GaSe, As substituting for Se in a sheet, 1 in 18 by DFT-PBEsol -> work function 5.51 eV
Li₆O₂ClBr (No. 123), Ni_Li (site 2 of 3), 1/18 substitution by DFT-PBEsol -> total magnetic moment per cell 1 μB, maximum site-projected spin moment 0.707 μB
Sr₂ZrTiO₆ (No. 87), (100) surface plane, thickness t = 5.6 Å by DFT-PBEsol -> electron affinity 1.79 eV
InGaSe₂ (No. 8), sheet, layer number N = 1 by PBE+D3(BJ) -> harmonic average of the effective mass of holes over crystal directions 2.461 m_e
KNO3 (R3m) by DFT-r2SCAN -> volume 14.9 Å^3/atom; vs experiment: volume = 15.04 Å³/atom (123 K, diffraction)
InS, sheet by PET-MAD-S 1.6 (machine-learned potential) -> highest Gamma-point phonon wavenumber of the calculated cell 321.6 cm^-1
Cs₂LiInBr₆ (No. 225), neutral Hᵢ, 30 atoms/cell by DFT-PBE -> theoretical largest energy gap near the Fermi level 1.554 eV, theoretical E_gap (HOMO-LUMO) 0.000 eV
In3Ga3PAs5 (Pmm2), Cd substituting for In (next to 2 As and 2 P), 1 in 6 by DFT-r2SCAN -> lattice parameter a 4.120 Å, unit-cell edge length b 12.24 Å, c-axis lattice parameter 5.943 Å, ⟨dNN⟩ (dopant site, 4-fold coordination) 2.584 Å, ΔV_atom/V_atom -0.125 %
Li₃LaCSe (No. 8), P_Se, 1/4 substitution by DFT-PBEsol (remark: doubtful) -> total magnetic moment per cell 0.390 μB, maximum site-projected spin moment 0.113 μB
W₂MoSiGe₅ (No. 5), (001) surface plane, thickness t = 13.5 Å by DFT-PBE -> work function 4.38 eV
tetragonal HfO₂ by DFT-PBEsol (remark: doubtful) -> harmonic average of the effective mass of holes over crystal directions 1.244 m_e
BaCdSbF (No. 129), (100) surface plane, thickness t = 9.1 Å by HSE06@PBE -> electron affinity 2.12 eV
CdHgCa2S4 (P3m1), P substituting for S (next to 1 Ca and 3 Cd), 6.25% P by DFT-PBE -> total magnetic moment per cell 1 μB, maximum site-projected spin moment 0.430 μB
SrCaSbI (No. 123), (110) surface plane, thickness t = 16.5 Å by r2SCAN+D3(BJ) -> electron affinity 2.97 eV
MnCo₂Au (No. 25), (110) surface plane, thickness t = 4.3 Å by DFT-PBE -> mean distance to the closest neighbouring atom 2.419 Å, film thickness t from the outermost nuclear positions 2.280 Å, minimum nearest-neighbour distance 2.243 Å
diamond cubic Si (Fd-3m) by PET-OMat-S (machine-learned potential) -> bulk modulus K 86 GPa; vs experiment: bulk modulus = 99 GPa (experimental reference value)
NbGeSb (No. 129) by PW91 -> density of states N(E) averaged over approximately EF ± 0.2 eV 0.261 states/eV per atom
TiMo3N2 (Imm2), (100) surface, 4.2 Å film by DFT-PBE -> work function 3.59 eV
Hf₂MoSiC₄ (No. 156), Ta_Hf (site 1 of 2), 1/8 substitution by DFT-PBEsol -> ΔE_sub 0.49 eV
PbZnS₂ (No. 8), (010) surface plane, thickness t = 7.6 Å by RPBE (remark: doubtful: the cells may differ in a second way, such as a distortion that only some of them made, so their differences needn't come from the stated change) -> electron affinity 3.00 eV
Sn₅ZnO₆ (No. 6), sheet, layer number N = 1 by r2SCAN+D3(BJ) (remark: doubtful) -> harmonic average of the effective mass of holes over crystal directions 2.441 m_e
α-GeSe (No. 62), sheet, thickness of 2 layers by PBE0@PBE -> ionization potential (IP) 5.06 eV; vs experiment: GeSe (orthorhombic layered, Pnma): ionisation energy = 5.48 eV (XPS)
PdNi (R-3m), (11-20) surface, 6.6 Å film by DFT-PBEsol -> work function 4.63 eV
Pb₃S₂Se (No. 12), (100) surface plane, thickness t = 6.4 Å by DFT-PBEsol (remark: doubtful) -> work function 4.27 eV
ZnPt, (001) film, about 7 Å thick, with Hg for the outermost Pt by DFT-PBEsol (remark: doubtful) -> density of states N(E) averaged over approximately EF ± 0.2 eV 0.458 states/eV per atom
MgCd₂Cl₆ (No. 162), sheet, layer number N = 1 by GLLB-SC (remark: doubtful) -> harmonic average of the effective mass of holes over crystal directions 1.605 m_e
Hg₃S₂Te (No. 156), (11-20) surface plane, thickness t = 8.8 Å by DFT-r2SCAN -> E_surf 0.11 J/m2
HfZr₅N₈ (No. 82) by DFT-PBEsol -> static εr 17.9
NaAlSi (P4/nmm), Mg substituting for Na, 6.25% Mg by DFT (LDA) -> density of states N(E) averaged over approximately EF ± 0.4 eV 0.180 states/eV per atom
rutile GeO₂ (No. 136), (100) surface plane, thickness t = 8.9 Å by PBE0@PBE -> electron affinity 5.39 eV
InGa₂P₂As, (100) film, around 8 Å in thickness, indices relative to the ordered structure's axes, outermost As exchanged for N by PBE+D3 -> ionization potential (IP) 5.19 eV
SrBiO₂I (No. 63), (100) surface plane, thickness t = 5.9 Å by HSEsol -> theoretical VBM–CBM gap 3.62 eV